hybrid DFT (HSE06) predicts that beta-Sn (space group I41/amd) (-1.5% uniaxial strain along [110]) has a calculated band gap of 0.00 eV. In experiments on unstrained Sn (I41/amd), the band gap is 0 eV (a metal, no gap).
HSE06+BSE gives Cl2 Mg1 (space group I4̄2d) a binding energy of the lowest direct exciton of 1.337 eV, an energy of the lowest bright exciton of 5.527 eV and a refractive index at 589 nm with excitons of 1.659. As measured, Cl2 Mg1 (chloromagnesite) has a refractive index of 1.675 (at 589 nm, single value).
DFT-PBEsol gives Mo1 Nb1 Zr1 (space group Imma) a volume of 18.6 Å³ per atom.
DFT (r2SCAN) gives C2 Ge3 Pb1 (space group P3m1) (at p = 5 GPa) a lowest optical phonon at the zone centre (negative if imaginary) of 61.18 cm⁻¹.
DFT (r2SCAN) gives H6 Os1 Th1 (space group R3̄m) (biaxially strained by +2% in the (101̄0) plane) an energy relative to the unstrained cell of 4.427 meV/atom and a mean in-plane stress, positive in tension of 3.954 GPa.
hybrid DFT (HSE06) gives NiAgBi4 (space group P4/mmm) a volume of 26.5 Å³ per atom.
DFT (r2SCAN) gives RbIBr2 (space group R-3m) (remark: doubtful) a hole mass (harmonic mean over directions) of 2.083 m_e.
DFT (r2SCAN) gives Al3 P1 Sb2 (space group P3m1) a volume of 26.3 Å³ per atom.
PET-MAD-S 1.6 (machine-learned potential) gives Al1 B1 In2 Sb4 (space group P4̄2m) a bulk modulus of 55 GPa.
PET-OMat-S (machine-learned potential) gives Pd5 Sn1 (space group C2/m) (biaxially strained by -1.5% in the (010) plane) (remark: without LO-TO splitting) a highest zone-center phonon of 206 cm⁻¹.
PET-MAD-S 1.6 (machine-learned potential) predicts that Ba1 Cu2 Mg1 P2 (space group P3̄m1) (biaxially strained by +1% in the (112̄0) plane) has a volume of 18.8 Å³ per atom.
DFT-PBEsol predicts that ordered Ga₀.₂Al₀.₈As (space group I4̄) (remark: without LO-TO splitting) has a highest zone-center phonon of 353 cm⁻¹.
SevenNet-0+D3(BJ) (machine-learned potential) gives Ag4Au2TaNbS8 (space group P-4m2) (-1% biaxial strain in the (001) plane) an energy relative to the unstrained cell of 0.772 meV/atom and a mean in-plane stress, positive in tension of -0.481 GPa.
PET-OMat-S (machine-learned potential) gives Fe7 Mn2 (space group P3̄1m) (remark: not the ground state) an elastic constant C44 of 64.39 GPa, a Poisson's ratio (Hill average) of -0.407, a longitudinal speed of sound in a polycrystal of 3.583 km/s, a transverse speed of sound in a polycrystal of 2.877 km/s and an elastic Debye temperature of 411.4 K.
r2SCAN+rVV10 gives CdI2-type VI₂ a largest spin moment on one atom of 2.814 μB.
DFT-PBEsol gives double perovskite Sr₂AlTaO₆ (space group Fm3̄m) (biaxially strained by +1% in the (110) plane) (remark: without LO-TO splitting) a highest zone-center phonon of 842 cm⁻¹.
hybrid DFT (HSE06) gives Cu1 Ga1 I4 (space group I4̄) (at p = 0.5 GPa) a volume of 37.6 Å³ per atom. Experiment gives Cu1 Ga1 I4 (I-4) at ambient pressure a volume of 35.91 Å³/atom (diffraction).
DFT (r2SCAN) gives Ge1 Sc3 Se2 (space group Immm) (uniaxial strain ∥ [100]: -3%) a density of states within about 0.2 eV of the Fermi level of 0.327 states/eV per atom, an energy relative to the unstrained cell of 7.515 meV/atom and a uniaxial stress, positive in tension of -3.881 GPa.
HISS+SOC gives Au2 Ga1 O6 Sc1 (space group P2/m) a calculated smallest direct gap of 3.664 eV.
PBEsol+D3(BJ) predicts that ordered BaGa₂Se₀.₅S₁.₅Te₂ (space group Pm) (remark: doubtful: it includes the strain energy of another functional's geometry) has a formation energy of -0.93 eV per atom.
DFT-PBEsol gives ordered Sn₀.₅Si₀.₅O₂ (space group P222₁) a mean electronic relative permittivity of 2.678 and a long-wavelength refractive index (mean over directions) of 1.636.
DFT-PBEsol predicts that Co1 Mn3 Ni2 (space group Pmmm) (remark: not the ground state) has a bulk modulus of 234 GPa.
MS1 predicts that Hf2 S2 Se4 Sn1 (space group P3m1) has an electron effective mass of 0.45 electron masses.
DFT (r2SCAN) predicts that MnPt5Fe2 (space group I4/mmm) (remark: not the ground state; without LO-TO splitting) has a highest zone-center phonon of 234 cm⁻¹.